Calculated properties

Al$_3$PSb$_2$ (space group I-4m2, no. 119), -1.5% biaxial strain in the (001) plane by B3PW91 → theoretical band gap E$_g$ 1.88 eV
ZnCdMg$_4$O$_6$ (space group P-3m1, no. 164), -1.6% uniaxial strain along [0001] by HSE06 hybrid DFT → theoretical band gap E$_g$ 3.99 eV
ordered La$_2$P$_{0.5}$Sb$_{0.5}$Bi (space group P2/m, no. 10) by WC → theoretical band gap E$_g$ 0.00 eV
Sc2TiPd3 (space group P2/m) by DFT-LDA → theoretical band gap E$_g$ 0.00 eV
AlBN$_2$ (space group Pm, no. 6) by HSE06 hybrid DFT → theoretical band gap E$_g$ 2.63 eV
PbLaKF$_6$ (space group P3, no. 143) by HSE06 hybrid DFT → theoretical band gap E$_g$ 6.53 eV
MoMgO$_4$ (space group Cmcm, no. 63) by sX-LDA → theoretical band gap E$_g$ 5.19 eV; vs experimental value: MoMgO4 (C2/m): optical gap = 4.97 eV (the energy at which the edge's Urbach tails converge, from 100 to 500 K, by optical absorption, on a single crystal)
Cu2ZnSiS4 (space group Pmn21), +1.5% biaxial strain in the (001) plane, other dimensions held by DD-RSH-CAM → theoretical band gap E$_g$ 3.18 eV; vs experimental value: unstrained Cu2ZnSiS4 (wurtz-stannite, Pmn21): band gap = 2.97 eV (300 K, indirect)
Zr2CAs (space group P63/mmc), on the lattice of Ti2CAs by BEEF-vdW → theoretical band gap E$_g$ 0.00 eV
scheelite-type VScO$_4$, +2% biaxial strain in the (110) plane by DFT (PBEsol) → theoretical band gap E$_g$ 2.20 eV; vs experimental value: unstrained VScO4 (I41/amd): optical gap = 3.49 eV (77 K, lowest band of the luminescence excitation spectrum)
VHf$_2$Si$_2$Ge (space group Cmmm, no. 65), on the lattice of Ti2VSi2Ge by HSE06 hybrid DFT → theoretical band gap E$_g$ 0.00 eV
Zn$_6$CuMn (space group P4/mmm, no. 123), -2% biaxial strain in the (001) plane by mTASK → theoretical band gap E$_g$ 0.00 eV
Ti2Mo2S5Se3 (space group P3m1), +1.12% shear strain between [11-20] and [1-100] by rVV10 → theoretical band gap E$_g$ 0.00 eV
CdScCsCl$_6$ (space group P312, no. 149) by HSE06 hybrid DFT → theoretical band gap E$_g$ 5.19 eV
Sc₂STeSe (space group #10) by r2SCAN meta-GGA → theoretical band gap E$_g$ 0.42 eV
PbLiCa (space group I4/mmm, no. 139) by r²SCAN+SOC → theoretical band gap E$_g$ 0.00 eV